{"formula": "rhombohedral V4Nb", "sg": "R-3m, No. 166", "xc": "GGA-PBEsol", "volume per atom [Å³/atom]": 14}
{"formula": "trigonal Nb2TiSiC4", "sg": "P3m1, No. 156", "xc": "vdW-DF3-opt1", "volume per atom [Å³/atom]": 13}
{"formula": "hexagonal ZnTa3B8", "sg": "P6/mmm, No. 191", "xc": "SevenNet-0 (machine-learned potential)", "volume per atom [Å³/atom]": 9}
{"formula": "monoclinic Ag4AuSn", "sg": "C2, No. 5", "case": "-1.2% uniaxial strain along [001]", "xc": "DFT-LDA", "volume per atom [Å³/atom]": 17}
{"formula": "LiZrRuBi", "sg": "F-43m", "xc": "HSE", "volume per atom [Å³/atom]": 17}
{"formula": "Cu2Sb-type MnAlGe", "sg": "P4/nmm", "case": "-2% biaxial strain in the (110) plane", "experiment": "unstrained MnAlGe (P4/nmm): volume = 15.15 Å³/atom (diffraction)", "xc": "DFT-LDA", "volume per atom [Å³/atom]": 14}
{"formula": "rhombohedral ordered Cd0.6Mg0.4S0.8Se0.2", "sg": "R3m, No. 160", "xc": "SG4", "volume per atom [Å³/atom]": 24}
{"formula": "orthorhombic AlPt", "sg": "Pmma, No. 51", "xc": "EAM (force field)", "volume per atom [Å³/atom]": 15}
{"formula": "rhombohedral KCoSe2", "sg": "R3m, No. 160", "xc": "DFT-LDA", "volume per atom [Å³/atom]": 20}
{"formula": "tetragonal MgAgZn2", "sg": "I-4m2, No. 119", "xc": "SOGGA11", "volume per atom [Å³/atom]": 18}
{"formula": "rock-salt TiN", "sg": "Fm-3m", "case": "+1% biaxial strain in the (001) plane", "experiment": "unstrained TiN (Fm-3m): volume = 9.51 Å³/atom (diffraction)", "xc": "r²SCAN+D3(BJ)", "volume per atom [Å³/atom]": 10}
{"formula": "tetragonal ordered Mg0.5Cd0.5Sc4Zr", "sg": "I4/mmm, No. 139", "xc": "HSE", "volume per atom [Å³/atom]": 24}
{"formula": "orthorhombic Sc2ZrN3", "sg": "Immm, No. 71", "case": "-1% uniaxial strain along [010]", "xc": "HSE12s", "volume per atom [Å³/atom]": 11}
{"formula": "rutile SnO2", "case": "-4.5% uniaxial strain along [110]", "experiment": "unstrained SnO2 (P42/mnm): volume = 11.91 Å³/atom (diffraction)", "xc": "rigid-ion Morse (force field)", "volume per atom [Å³/atom]": 12}
{"formula": "tetragonal MgAs2", "sg": "I4_122, No. 98", "xc": "SevenNet-0 (machine-learned potential)", "volume per atom [Å³/atom]": 25}
{"formula": "triclinic Cu2InBTe2Se2", "sg": "P1, No. 1", "xc": "PET-OMAD-S (machine-learned potential)", "volume per atom [Å³/atom]": 23}